First-principles data

common salt
functional: DFT (LDA)
incompressibility: 32 GPa
experiment: bulk modulus 24 GPa (300 K)

BaNiF4 in Cmc21, on the r2SCAN+D3 structure
functional: DFT-HSE06
remark: on the structure from r²SCAN+D3
clamped-ion dielectric permittivity ε(∞): 2.41

Sr2(VO)3(SeO3)5 in Pnma
functional: DFT-PBEsol
remark: in its own antiferromagnetic order
magnetization M: 0.00 Bohr magnetons per atom

CaTe<sub>2</sub>O<sub>5</sub> in No. 14
functional: r2SCAN, corrected for spin-orbit coupling
formation energy from the elements: -1.74 eV atom⁻¹

θ-Fe4Al13 in C2/m
functional: rev-vdW-DF2
lattice parameter along the a axis: 15.373 Å
lattice constant b: 8.005 Å
c-axis lattice parameter: 12.395 Å
β: 107.70 deg
experiment: a = 15.495, b = 8.084, c = 12.491 Å (monoclinic, powder XRD, on the paper's own axes)

pentatitanium trisilicide in No. 193
functional: HSE06+D3
atomic volume: 14.4 Å³/atom
experiment: volume 15.57 Å³/atom (diffraction)

CaCl2-type CaBr2 in Pnnm
functional: SCAN
atomic volume: 32.6 Å³/atom
experiment: volume 32.74 Å³/atom (diffraction)

red bronze Mo<sub>3</sub>KO<sub>9</sub> in No. 12, geometry: r2SCAN+U
functional: r2SCAN+U with independent particles and HSE06's gap, where absorption reaches 1 per μm
computed opt. band gap: 1.12 eV

BaSn2S5 in Pccn
functional: DFT-HSE06
atomic volume: 26.1 Å³/atom
experiment: volume 25.21 Å³/atom (293 K, diffraction)

beryllonite (sodium beryllium phosphate) in No. 14
functional: r2SCANh
total (electronic + ionic) dielectric constant: 6.3

mcconnellite (copper(I) chromite)
functional: DFT-PBEsol
spin magnetic moment of Cr: 2.23 Bohr magnetons
experiment: ordered moment 2.8 μB (for Cr, give or take 0.2, the largest moment of an elliptical helix, at 5 K, by neutron diffraction, on a single crystal)

CuSiO<sub>3</sub>·H<sub>2</sub>O dioptase
functional: PBE0
spin magnetic moment of Cu: 0.78 Bohr magnetons

half-Heusler BiPdGd
functional: BLYP
atomic volume: 27.5 Å³/atom

CdEuGeSe<sub>4</sub> in No. 40
functional: DFT-PBE
lattice parameter along the a axis: 10.826 Å
lattice constant b: 10.715 Å
c-axis lattice parameter: 6.749 Å
experiment: a = 10.752, b = 10.627, c = 6.674 Å (293 K, X-ray diffraction, on the paper's own axes)

cubic cadmium difluoride
functional: DFT-PBE
lattice parameter along the a axis: 5.479 Å
experiment: a = 5.411 Å (fluorite)

alpha-CsCl in Pm-3m
functional: optB88-vdW
incompressibility: 20 GPa
experiment: bulk modulus 17.1 GPa (isothermal, static compression)

manganese bismuth telluride in No. 166
functional: r2SCAN0
formation energy from the elements: -0.42 eV atom⁻¹

GaTi<sub>2</sub>N in No. 194
functional: revPBE+D3
formation energy from the elements: -1.29 eV atom⁻¹

NdB4 in P4/mbm
functional: optB86b-vdW
atomic volume: 10.7 Å³/atom
experiment: volume 10.56 Å³/atom (diffraction)

chromium heminitride in No. 162
functional: DFT-r2SCAN
spin magnetic moment of Cr: 1.99 Bohr magnetons

CrPdO<sub>2</sub> delafossite
functional: r2SCAN+D3
spin magnetic moment of Cr: 2.32 Bohr magnetons
experiment: ordered moment 2.2 μB (delafossite, single crystal, for Cr, 2 K, single-crystal neutron diffraction)

potassium vanadium trioxide in No. 57
functional: r2SCAN+D3
atomic volume: 15.3 Å³/atom
experiment: volume 15.87 Å³/atom (diffraction)

rock-salt strontium monoselenide
functional: revPBE
isotropic shear modulus: 25.5 GPa
E<sub>iso</sub>: 62.4 GPa
isotropic Poisson's ratio: 0.224
elastic stiffness constant C<sub>11</sub>: 82.9 GPa
elastic stiffness constant C<sub>12</sub>: 15.1 GPa
elastic stiffness constant C<sub>13</sub>: 15.1 GPa

chalcopyrite zinc tin diphosphide in No. 122
functional: r2SCAN, Reuss's bound at 300 K
incompressibility: 72 GPa
experiment: bulk modulus 69.4 GPa (chalcopyrite, 298 K)